With DFT-PBEsol, we obtain for C11b tungsten disilicide ((001) plane strained biaxially by -1.5%, remaining dimensions unchanged) a mean nearest-neighbour (NN) spacing of 2.582 Å, a minimum distance from W to its nearest neighbors of 2.582 Å and a longest W bond length in the first coordination shell of 2.611 Å.
With DFT (LDA), we obtain for CrFeCl4 (Cm) (+1.2% biaxial strain in the (001) plane) a net magnetization of 1.31 μ_B/atom.
With SCAN, we obtain for RbNi$_{4}$In$_{6}$ (P$\bar{6}$m2) a theoretical E$_{gap}$ of 0.00 eV.
With LAK, we obtain for TaWN (P3m1) (on the lattice of TaWC) a theoretical E$_{gap}$ of 0.00 eV.
With DFT-PBE, we obtain for SnGe2Si3N8 (Pm) (+2% uniaxial strain along [001]) a lattice parameter along the a axis of 7.916 Å, a unit cell dimension b of 3.062 Å, a unit-cell edge length c of 8.231 Å, a volumetric mass density of 4.429 g/cm3, a mean nearest-neighbour (NN) spacing of 1.793 Å and a minimum distance from Ge to its nearest neighbors of 1.832 Å.
With PET-MAD-S 1.6 (machine-learned potential), we obtain for ordered Zr$_{1.5}$Ti$_{1.5}$CN$_{2}$ (Cm) a bulk modulus B$_{0}$ of 233 GPa.
Calculations on Li$_{2}$TiTeO$_{6}$ (R3) with revTPSS yield an electron effective mass m* of 0.99 m_0.
With PET-MAD-S 1.6 (machine-learned potential), we obtain for Ta$_{2}$CSi (Pmm2) a volume of 14.2 Å³ per atom.
With DFT-PBE, we obtain for Al$_{4}$NPAs$_{2}$ (Cm) a minimum optical phonon frequency ω$_{min}$ at the Γ point (imaginary modes negative) of 76.71 cm⁻¹.
Calculations on ScSbO3 (R-3) with MS2 yield an electron effective mass m* of 0.74 m_0.
With PET-OMat-S+D3(BJ) (machine-learned potential), we obtain for bismuth oxyselenide (I4/mmm) (uniaxially strained by -1.6% along [001]) a minimum optical phonon frequency ω$_{min}$ at the Γ point (imaginary modes negative) of 58.55 cm⁻¹.
With DFT-PBEsol, we obtain for HfZr2CN2 (P3m1) an electronic DOS in a window of about ±0.2 eV centered on the Fermi energy of 0.289 states/eV per atom, a Drude ħω_p (rms average over x, y and z) of 7.150 eV, a basal-plane Drude plasma energy ħω_p of 7.256 eV, a ħω_p,c of 6.934 eV, a product of resistivity and electron mean free path, averaged over directions of 8.801 10⁻¹⁶ Ω m² and a (ρλ)_ab of 8.549 10⁻¹⁶ Ω m².
With PBE+D3(BJ), we obtain for a free-standing 2D crystal of In$_{6}$Se$_{5}$S (uniaxial ε = -1% along the shortest lattice translation) (remark: doubtful) an ionisation energy of 5.82 eV.
With SevenNet-0 (machine-learned potential), we obtain for W$_{3}$TaFe$_{8}$ (P3m1) a G$_{H}$ of 77.81 GPa, a VRH Young's modulus of 210.8 GPa, a stiffness matrix element C11 of 355.4 GPa, a stiffness matrix element C12 of 183.3 GPa, a stiffness matrix element C13 of 180.9 GPa and a stiffness matrix element C33 of 376.2 GPa.
In the lab, LiTaO3 (R3c) shows a band gap of 4.7 eV. With DFT-PBEsol, we obtain for LiNbO3-type lithium tantalate a theoretical E$_{gap}$ of 3.64 eV.
Calculations on ordered YIn$_{0.5}$Ga$_{0.5}$O$_{3}$ (R3) (at 8 GPa) with LAK yield a theoretical E$_{gap}$ of 3.77 eV.
Calculations on In$_{2}$AlNSb$_{2}$ (P3m1) (at 2 GPa) with RPBE yield an electronic DOS in a window of about ±0.2 eV centered on the Fermi energy of 0.195 states/eV per atom.
Experiment gives BaSnO3 (Pm-3m) a smallest direct gap of 3.57 eV (cubic perovskite, single crystal, 300 K, STEM-EELS). With GW (G₀W₀@LDA), we obtain for cubic barium stannate a theoretical lowest direct band-gap energy E$_{dir}$ of 2.725 eV.
In experiments on Ta2O5 (phase not stated), the electronic permittivity is 4.84 (from refractive index squared) and the refractive index is 2.28 (at 400 nm). Calculations on Ta2O5 (Cmmm) with DFT-PBE yield a minimum optical phonon frequency ω$_{min}$ at the Γ point (imaginary modes negative) of -27.69 cm⁻¹, a mean high-frequency relative permittivity of 5.435 and a long-wavelength refractive index n$_{∞}$ averaged over polarisation directions of 2.331.
Calculations on In2SbAs (I-42m) with DFT-PBE yield a volume of 32.9 Å³ per atom.
With DFT-PBEsol, we obtain for Zr2VN3 (P-6m2) (on the lattice of Nb2VN3) an electronic DOS in a window of about ±0.2 eV centered on the Fermi energy of 0.546 states/eV per atom.
With DFT-PBEsol, we obtain for SnYSbS$_{4}$ (I$\bar{4}$m2) a formation enthalpy of -0.91 eV atom⁻¹.
Calculations on ordered W$_{0.125}$Mo$_{0.875}$N (Cm) (+3% (010) biaxial strain) with DFT-r2SCAN yield a theoretical E$_{gap}$ of 0.00 eV.
With DFT-PBEsol, we obtain for In3GaAs4 (R3m) (on the lattice of In3GaP4) a mean nearest-neighbour (NN) spacing of 2.476 Å and a ⟨d$_{NN}$⟩ (As site, 4-fold coordination) of 2.502 Å.
With SCAN, we obtain for SnCSi$_{6}$ (R3m) (remark: doubtful) an electronic DOS in a window of about ±0.2 eV centered on the Fermi energy of 0.057 states/eV per atom.
Calculations on ordered Sc$_{0.5}$Ga$_{0.5}$BN$_{2}$ (P$\bar{4}$2m) (uniaxially strained by -0.8% along [110]) with GW (G₀W₀@PBE) yield a theoretical E$_{gap}$ of 3.47 eV.
Calculations on ScAlGa6O12 (P1) with DFT-PBE yield a theoretical lowest direct band-gap energy E$_{dir}$ of 2.674 eV.
With DFT (LDA), we obtain for VSSe (P$\bar{3}$m1) (remark: doubtful: it includes the strain energy of another functional's geometry) a formation enthalpy of -0.89 eV atom⁻¹.
Calculations on TeMoO$_{6}$ (P4mm) with MACE-MPA-0 (machine-learned potential) yield a volume of 14.2 Å³ per atom.
Calculations on β-Si3N4 (P63/m) (+3.6% uniaxial strain along [1-100], other dimensions held) with GFN1-xTB (tight binding) yield a hole eff. mass (directional harmonic avg.) of 1.793 m_0, a strain energy per atom of 14.30 meV atom⁻¹ and a longitudinal stress in uniaxial tension (+) or compression (−) of 11.07 GPa.
With DFT-PBE, we obtain for ZrTi$_{2}$Mo$_{2}$N$_{5}$ (C2/m) (-2% (001) biaxial strain) a longest Mo bond length in the first coordination shell of 2.328 Å and a strain perpendicular to the (001) plane of 1.478 %.
Calculations on Ba2BiTaO6 (Pmm2) with GLLB-SC (remark: doubtful) yield a hole eff. mass (directional harmonic avg.) of 1.264 m_0.